First-principles data

formula	space group	system	method	remark	result	measured
CuCNSe	P63mc	-	PET-OMat-S (machine-learned potential)	-	wavenumber of the lowest-lying optical phonon at the Brillouin zone centre (negative if imaginary) 29.57 1/cm; average lattice thermal conductivity at room temperature 2.963 W/(m K); basal-plane (⊥ c) lattice thermal conductivity at room temperature 2.252 W/(m K); κL along the c axis at room temperature 4.385 W/(m K); direction-averaged lattice contribution to the thermal conductivity at room temperature with every element isotopically pure 2.976 W/(m K)	-
InGa2BP4	R3m	-	HISS	-	calculated lowest direct band-gap energy E_dir 1.270 eV	-
AgAuAl2Se4	I-4	-	PET-OMAD-S (machine-learned potential)	-	formation energy from the elements -0.49 eV atom⁻¹	-
In3GaTeSeS2	Cm	-	revPBE0+SOC	-	calculated band gap 2.03 eV	-
K2SrMgP2	P-4m2	-	PBEsol	doubtful	harmonic mean of the directional hole effective masses 3.936 m_0	-
RbSnAs	R3m	-	PBEsol0	-	calculated lowest direct band-gap energy E_dir 1.369 eV	-
Li2LuBiTe4	P2/m	-	PET-MAD-S 1.6 (machine-learned potential)	-	formation energy from the elements -1.02 eV atom⁻¹	-
Ca2CuO3	Immm	-	HSE06	-	atomic volume 12.5 Å³/atom	volume = 12.56 Å³/atom (diffraction)
Y2Mn2FeCoGe4	C222	-	PBEsol	without LO-TO splitting	highest optical phonon frequency at Γ 309 1/cm	-
Mg3CoMn6O16	P3m1	-	PBEsol	not the ground state	atomic volume 10.0 Å³/atom	-
TiNbRuAl5	P4/mmm	-	PET-OMat-S (machine-learned potential)	-	atomic volume 15.6 Å³/atom	-
B6AsP3Sb2	P1	-	PBEsol	-	harmonic mean of the directional hole effective masses 0.270 m_0; Hill shear modulus 124.5 GPa; VRH Young's modulus 288.1 GPa; frequency of the highest optical mode at Γ in the computed cell 775.8 1/cm; mixing enthalpy with respect to Imm2 B3As2Sb and Imm2 B3P2Sb 2.853 meV per atom; VRH Poisson's ratio 0.157	-
SnZn4Se5	Imm2	+1% biaxial strain parallel to (001)	r²SCAN	-	elastic strain energy 0.820 meV per atom; avg. in-plane stress (+ = tension) 0.517 GPa	-
hexagonal PdTe	-	-0.75% strain applied along the [0001] axis	r²SCAN	doubtful	average band velocity magnitude at EF 5.830 10⁵ m/s	-
Cs2ScGaTe4	C2	-	r²SCAN	without LO-TO splitting	highest optical phonon frequency at Γ 275 1/cm	-
ZnScSe2	P4/mmm	-	r²SCAN	-	room-temperature resistivity 26.0 micro-ohm cm	-
AuRh3	P-6m2	-	LDA	-	near-Fermi-level density of states (DOS, window half-width ≈ 0.2 eV) 1.658 states/eV per atom; average band velocity magnitude at EF 2.884 10⁵ m/s	-
cotunnite (PbCl2)	Pnma	at 4 GPa	PET-OMAD-S (machine-learned potential)	-	B0 54 GPa	PbCl2 (Pnma): bulk modulus = 34 GPa (powder, high-pressure XRD equation of state)
CuHf2Sb3	P-4m2	-	OFR2	-	calculated band gap 0.00 eV	-
Si7C	Pmm2	-1.6% strain applied along the [100] axis	HSE06	-	calculated band gap 0.00 eV	-
Mo4Ag	I4/m	-	r2SCAN+SOC	-	formation energy from the elements 0.39 eV atom⁻¹	-
Mg3Y	Pm-3m	-	rev-vdW-DF2	-	atomic volume 25.0 Å³/atom	-
Cs2PuBr5Cl	Cm	-	TM	doubtful: it includes the strain energy of another functional's geometry	mixing enthalpy with respect to P-3m1 Cs2PuCl6 and P-3m1 Cs2PuBr6 1.245 meV per atom	-
rock-salt MgSe	Fm-3m	at 6 GPa	PBEsol	without LO-TO splitting	highest optical phonon frequency at Γ 235 1/cm	-
BeCdSe2	Pna21	-	MACE-MPA-0 (machine-learned potential)	-	B0 57 GPa	-
ScNi5	F-43m	+1.6% biaxial strain parallel to (111)	HSE06	-	wavenumber of the lowest-lying optical phonon at the Brillouin zone centre (negative if imaginary) 105.3 1/cm	-
RbTaSCl4	C2	-1% biaxial strain parallel to (010)	PBEsol	-	longest Cl–X distance (X = first-shell neighbor) 2.363 Å; out-of-plane strain normal to (010) 0.857 %	-
GaInNAs	Pmn21	-3% biaxial strain parallel to (001)	r²SCAN	-	atomic volume 18.2 Å³/atom	-
NaLaTe2	R-3m	-	PET-OMat-S (machine-learned potential)	-	atomic volume 35.2 Å³/atom	-
Ga4P2AsSb	Pmm2	on the lattice of Al4P2AsSb	HSE06@PBE	-	calculated lowest direct band-gap energy E_dir 1.069 eV	-
TiPdSi	P63mc	-	HSE06	-	wavenumber of the lowest-lying optical phonon at the Brillouin zone centre (negative if imaginary) 115.8 1/cm	-
Sn3Ge2C	I-4m2	-	rev-vdW-DF2	-	atomic volume 25.4 Å³/atom	-